Computed values

orthorhombic BiCr$_2$Br$_2$I [Pmm2]
functional: DFT (LDA)
density of states within about 0.2 eV of the Fermi energy: 0.501 states/eV per atom
near-E$_F$ spin polarization: 83.09 %
max. atomic spin moment m$_s$: 3.149 Bohr magnetons

monoclinic AlTi$_4$Si$_3$ [Pm], biaxially strained by -2.4% in the (010) plane
functional: DFT (r2SCAN)
a: 4.940 Å
lattice constant b: 3.723 Å
unit-cell edge length c: 6.442 Å
ρ: 4.243 g/cm3
average nearest-neighbour interatomic distance: 2.485 Å
shortest Si–X distance (X in the first shell): 2.411 Å

orthorhombic Zr$_2$LaNaO$_6$ [Amm2]
functional: DFT-PBEsol
ρ: 5.261 g/cm3
average nearest-neighbour interatomic distance: 2.126 Å
a: 8.283 Å
lattice constant b: 5.752 Å
unit-cell edge length c: 5.834 Å
avg. NN distance at the Zr site (6 neighbors): 2.074 Å

trigonal ordered Ga$_{0.5}$Al$_{0.5}$N [P3m1], biaxially strained by +3% in the (0001) plane
functional: GW (G0W0@PBE)
calculated E$_g$: 3.8 eV

hexagonal titania [P6$_2$22]
functional: DFT-PBEsol
average volume per atom: 20 Å³/atom
expt.: TiO2 (P42/mnm): volume 10.41 Å³/atom (diffraction)

orthorhombic VCoSe$_4$ [Cmmm], at 2.5 GPa
functional: PET-MAD-S 1.6 (machine-learned potential)
average volume per atom: 19 Å³/atom

tetragonal PtFe$_2$Ru [P4/mmm]
functional: DFT-PBE
density of states within about 0.4 eV of the Fermi energy: 0.979 states/eV per atom
max. atomic spin moment m$_s$: 2.580 Bohr magnetons

rhombohedral ordered SnSe$_{0.5}$Te$_{0.5}$ [R$\bar{3}$m]
functional: GW (G0W0@PBE)
remark: doubtful: the gap is so narrow that the bands may be crossed or inverted
calculated E$_g$: 0.1 eV

cubic CuCo [Pm$\bar{3}$m]
functional: MEAM (force field)
modulus of rigidity (Hill average): 42.04 GPa
Young's modulus (Voigt–Reuss–Hill average): 115.7 GPa
energy relative to the C2/m phase: 142.5 meV atom⁻¹
ν$_H$: 0.376

hexagonal ruthenium diselenide [P6$_3$/mmc]
functional: DFT (LDA)
B$_0$: 64 GPa

rhombohedral TaSiC$_2$ [R3m]
functional: DFT-PBE
lowest optical phonon frequency at Γ (imaginary shown as negative): 141.3 1/cm

tetragonal Ti$_3$MgSr$_4$O$_{10}$ [I$\bar{4}$m2]
functional: DFT-PBEsol
ρ: 4.819 g/cm3
average nearest-neighbour interatomic distance: 2.093 Å
a: 3.880 Å
unit-cell edge length c: 31.06 Å
minimum distance from Ti to any other atom: 1.836 Å

monoclinic Mo$_2$NbTaS$_8$ [Pm], under uniaxial strain of -1.2% in the [010] direction
functional: r2SCAN+D3(BJ)
longest Ta bond length in the first coordination shell: 2.461 Å
mean transverse normal strain: 0.217 %

orthorhombic TiHfSr$_2$O$_6$ [Amm2]
functional: DFT-PBEsol
remark: doubtful
harmonic average of the effective mass of holes over crystal directions: 1.338 mₑ

In2AsSb [P4mm], started as Pmm2
functional: PBE+rVV10L
average volume per atom: 26 Å³/atom

MgGeSe$_3$, freestanding sheet
functional: DFT-PBEsol
density of states within about 0.2 eV of the Fermi energy: 0.416 states/eV per atom